formula  symmetry  system  observed  method  remark  result
Co4La3Si4  Immm  -  -  PBE  -  highest spin moment of any atom 0.310 μ_B
zinc-blende GaN  F-43m  -  electronic permittivity = 5.35 (zinc blende, single crystal, 300 K), refractive index = 2.5 (zincblende, at 413 nm)  PBE  -  orientationally averaged electronic relative permittivity ε_r,∞ 6.105; long-wavelength index of refraction (isotropic average) 2.471; birefringence (n_e − n_o) 0.000
wurtzite MgO  -  -  MgO (Fm-3m): Poisson's ratio = 0.18 (295 K, Voigt-Reuss-Hill average of measured elastic constants); MgO (periclase, Fm-3m): longitudinal speed of sound = 9.68 km/s (298 K, isotropic average from elastic moduli), Debye temperature = 941 K (single crystal, 298 K, from elastic constants); MgO (rock salt, Fm-3m): transverse speed of sound = 6.039 km/s (293 K, Hill average of single-crystal constants, resonance)  PET-MAD-S 1.6 (machine-learned potential)  -  C44 63.28 GPa; Poisson's ratio ν_H in the Hill approximation 0.330; polycrystalline longitudinal sound velocity 7.812 km s⁻¹; transverse wave speed c_T in a polycrystalline solid 3.938 km s⁻¹; Debye temperature from elastic constants 577.5 K
Hf3S3Te2Se  P31m  -2% uniaxial strain along [11-20]  -  PBE+D3(BJ)  -  average lateral strain 0.368 %
rock-salt NaF  Fm-3m  external pressure of 8 GPa  NaF (Fm-3m) at ambient pressure: volume = 12.49 Å³/atom (341 K, diffraction)  r²SCAN  -  average volume per atom 11 Å³/atom
CuBa2O2Br  R-3m  -  volume = 25.94 Å³/atom (diffraction)  PBE+U  -  average volume per atom 26 Å³/atom
ordered Si2.5Ge0.5C2  R3m  -  -  r²SCAN+rVV10  doubtful: the cells may differ in a second way, such as a distortion that only some of them made, so their differences needn't come from the stated change  lattice constant c 47.83 Å; D_calc 3.396 g cm⁻³
ordered In0.2Sc0.8N  I4/m  -  -  PBEsol  without LO-TO splitting  highest phonon wavenumber at q = 0 (without LO–TO splitting) 549 cm⁻¹
ordered Ta0.75Nb0.25NO  Cm  -  -  WC  -  computed E_g 2.0 eV
ordered Ga0.25Al0.75N  P-4m2  -3.6% isotropic strain within the (110) plane  -  BLYP  without LO-TO splitting  highest phonon wavenumber at q = 0 (without LO–TO splitting) 807 cm⁻¹
Hg4ZnSe5  R3m  -1% biaxial strain in the (0001) plane  -  CHGNet 0.3.0 (machine-learned potential)  -  average volume per atom 29 Å³/atom
hexagonal Sb2Te  P-3m1  +1% biaxial strain in the (0001) plane  -  PBEsol  doubtful  average DOS within approximately ±0.2 eV of the Fermi level 0.078 states/eV per atom
ordered InP0.5As0.5  P3m1  -  -  GFN1-xTB (tight binding)  -  C44 14.98 GPa; Poisson's ratio ν_H in the Hill approximation 0.354; Vickers hardness (empirical model) 2.954 GPa; polycrystalline longitudinal sound velocity 4.117 km s⁻¹; transverse wave speed c_T in a polycrystalline solid 1.956 km s⁻¹; Debye temperature from elastic constants 217.7 K
Zn2GeSiN4  Pc  +1% uniaxial strain along [001]  -  PBEsol  -  unit-cell parameter a 5.102 Å; cell parameter along the b axis 6.309 Å; lattice constant c 5.390 Å; D_calc 5.503 g cm⁻³; ⟨d_NN⟩ 1.847 Å; d_min(Ge–first shell) 1.845 Å
NaGaS2  I4/mcm  -  -  GW (G₀W₀@PBE)  -  computed min. direct gap 4.185 eV
tetragonal HfO2  -  -3% isotropic strain within the (110) plane  -  MACE-MPA-0 (machine-learned potential)  -  energy difference ΔE with respect to the unstrained lattice 28.43 meV per atom; mean biaxial stress (tension positive) -14.68 GPa
MnNa6Cl8  Fm-3m  +3% [110] uniaxial strain  -  PBEsol  -  magnetization M 0.3 Bohr magnetons per atom
Sb3GaSe4Te2  -  nanosheet, biaxial in-plane strain ε = +1.5%  -  PBE  doubtful  ionization energy 5.0 eV
Fe2AlSi  Fm-3m  -  -  PBEsol  -  D_calc 6.471 g cm⁻³; ⟨d_NN⟩ 2.404 Å; unit-cell parameter a 5.552 Å; mean bond length between the Al site and its 8 nearest neighbours 2.404 Å
TiSi2O6  C2  -  -  PBE  doubtful  effective mass of electrons 6.11 m₀
TiZrO4  R-3m  at 20 GPa  -  LDA  -  effective mass of electrons 1.32 m₀
NaCl-type CaSe  -  -  a = 5.932 Å (powder, X-ray diffraction), density = 3.8 g/cm³ (cubic, 298 K)  r²SCAN  -  unit-cell parameter a 5.943 Å; D_calc 3.767 g cm⁻³; ⟨d_NN⟩ 2.971 Å
Fe3Ca2Ba2HgO8  P4/mmm  -  -  PBEsol  -  D_calc 6.190 g cm⁻³; ⟨d_NN⟩ 2.106 Å; unit-cell parameter a 3.798 Å; lattice constant c 15.83 Å; mean bond length between the Fe site and its 4 nearest neighbours 1.899 Å
In4Te2SeS  P3m1  P3m1 order with 0% unlike pairs  -  PET-OMAD-S+D3(BJ) (machine-learned potential)  -  average volume per atom 29 Å³/atom
ordered CuTe0.5Se0.5  P-6m2  (0001) in-plane biaxial strain of -3%, no out-of-plane cell relaxation  -  PBE  -  softest optical mode frequency at q = 0 (negative if unstable) 101.4 cm⁻¹
LiAg3Ir2O6  C2/m  -  a = 5.287, b = 9.151, c = 6.503 Å (295 K, powder XRD, on the paper's own axes)  PBE  -  unit-cell parameter a 5.348 Å; cell parameter along the b axis 9.252 Å; lattice constant c 6.596 Å; D_calc 8.574 g cm⁻³; ⟨d_NN⟩ 2.060 Å; cell angle beta (conventional cell) 105.8 °
AgAs2  Pnnm  -  -  PBEsol  doubtful: it includes the strain energy of another functional's geometry  ΔH_f 0.2 eV atom⁻¹
WTeO6  P4/mmm  external pressure of 5 GPa  -  LDA  -  average DOS within approximately ±0.2 eV of the Fermi level 0.029 states/eV per atom
ordered Sn0.125Si0.875  Pmm2  -  -  LDA  -  bulk elastic modulus 88 GPa
Hf2CrN3  P-3m1  +4.5% biaxial strain in the (0001) plane  -  PBE+rVV10L  -  average DOS within approximately ±0.2 eV of the Fermi level 0.347 states/eV per atom; degree of spin polarisation around E_F -44.15 %; highest spin moment of any atom 1.525 μ_B; energy difference ΔE with respect to the unstrained lattice 56.27 meV per atom; mean biaxial stress (tension positive) 17.83 GPa
ordered Mg0.5Hg0.25Zn0.25O  P4/mmm  -  -  r²SCAN  -  ΔH_f -1.7 eV atom⁻¹
rhombohedral LaAlO3  R-3c  +3% uniaxial strain along [0001], other dimensions held  -  vdW-DF  -  energy difference ΔE with respect to the unstrained lattice 11.06 meV per atom; σ (uniaxial, tension positive) 10.10 GPa